At the r2SCAN+D3(BJ) level, GeF4 (tetrafluorogermane) [I-43m] shows a calculated band-gap energy of 6.1 eV.

According to HSE06 hybrid DFT, Ba3Al2In4 [C2/m] (at 6 GPa) has a calculated band-gap energy of 0.0 eV.

At the rVV10 level, C16H4Cl4N4 [P-1] (under biaxial strain of +1% in the (001) plane) shows a calculated band-gap energy of 1.6 eV.

According to CAM-B3LYP, Lu2NbVO8 [C2] has a calculated band-gap energy of 7.4 eV.

At the DFT-LDA level, In4Al3Sb7 [R3m] (remark: doubtful: the gap is so narrow that the bands may be crossed or inverted) shows a calculated band-gap energy of 0.1 eV.

According to HSE06 hybrid DFT, Cr2Pd3Pt3 [Fmmm] (ferromagnetic configuration) has a calculated band-gap energy of 0.0 eV.

At the BEEF-vdW level, Ti7Ni6 [R-3m] (+1.5% biaxial strain in the (0001) plane, other dimensions held) shows a calculated band-gap energy of 0.0 eV.

At the TASK level, AsS (arsenic(II) sulfide) [C2/c] (at 1.5 GPa) shows a calculated band-gap energy of 1.7 eV. As measured, AsS (P21/c) at ambient pressure has a band gap of 2.4 eV (single crystal, photoconductivity threshold).

At the SCAN level, CaPb2Ti3O9 [Cmmm] (at 4.5 GPa) shows a calculated band-gap energy of 2.2 eV.

According to HSE06 hybrid DFT, Cu2InAlS2TeSe [P1] has a calculated band-gap energy of 1.7 eV.

According to DFT (PBEsol), MoP2 [C2/m] (+1.2% uniaxial strain along [001]) has a calculated band-gap energy of 0.0 eV. As measured, unstrained MoP2 (orthorhombic Cmc21) has a band gap of 0 eV (metallic, no gap).

At the HSEsol level, Mn4SnC2As [P-6m2] (remark: not the ground state) shows a calculated band-gap energy of 0.0 eV.

At the B3PW91 level, Co4As4Te3Se [R3] (lattice parameters set to Ir4As4Te3Se values) shows a calculated band-gap energy of 1.4 eV.

At the r2SCAN meta-GGA level, CuAgGaBO4 [I-4] shows a calculated band-gap energy of 0.0 eV.

According to HISS, V2CO [P63/mmc] (under +3.6% shear between [0001] and [1-100]) has a calculated band-gap energy of 0.0 eV.

According to r2SCAN meta-GGA, SrMnCl4 [P2/m] has a calculated band-gap energy of 3.3 eV.

According to B3LYP, LaTlSeTe [P-6m2] (lattice parameters set to YTlSeTe values) has a calculated band-gap energy of 2.3 eV.

According to r2SCAN50, Ga5Al3PSb7 [Pmm2] has a calculated band-gap energy of 2.8 eV.

At the rev-vdW-DF2 level, SnGeSSe3 [P21/m] (under biaxial strain of +4.5% in the (100) plane) (remark: doubtful: it relaxed to a cell whose proportions differ from the given one's by over 8%) shows a calculated band-gap energy of 0.0 eV.

At the HSE06+D3(BJ) level, MoNb2WSe8 [Pmm2] shows a calculated band-gap energy of 0.0 eV.

At the PBEsol+DMFT level, Mg2VSb3 [Cmc21] (lattice parameters set to Mg2PSb3 values) shows a calculated band-gap energy of 0.0 eV.

According to r2SCAN+D3(BJ), NbI5 [P-1] (at 8 GPa) has a calculated band-gap energy of 0.3 eV. Experiment gives NbI5 (phase not stated) at ambient pressure a band gap of 1.0 eV.

At the HISS level, Pd4Ni [I4/mmm] shows a calculated band-gap energy of 0.0 eV.

According to DD-r2SCANH, C6H2Br2N2O [P212121] has a calculated band-gap energy of 4.0 eV.

According to HSE06 hybrid DFT, Ni3Cu [Pmm2] has a calculated band-gap energy of 0.0 eV.

At the PBEsol+SOC level, Ruddlesden-Popper Ba2ZrO4 [I4/mmm] shows a calculated band-gap energy of 3.0 eV.

At the WC level, Sn3GeO8 [Immm] (-2.4% biaxial strain parallel to (001), zero out-of-plane strain) shows a calculated band-gap energy of 1.7 eV.

According to HSE06 hybrid DFT, Mg2HgZnTe4 [R3m] has a calculated band-gap energy of 1.5 eV.

According to DFT (PBEsol), Ag4In4Se5S3 [P1] (remark: doubtful: the gap is so narrow that the bands may be crossed or inverted) has a calculated band-gap energy of 0.1 eV.

According to r2SCAN meta-GGA, LaMnAl6 [P4/mmm] (alternating spin-up and spin-down (001) planes) has a calculated band-gap energy of 0.0 eV.

At the DFT (PBEsol) level, PbSO3 (lead sulphite) [P21/m] (under +1.2% shear between [010] and [100]) shows a calculated band-gap energy of 3.3 eV.

At the rev-vdW-DF2 level, ZrTeHI [R3m] shows a calculated band-gap energy of 1.4 eV.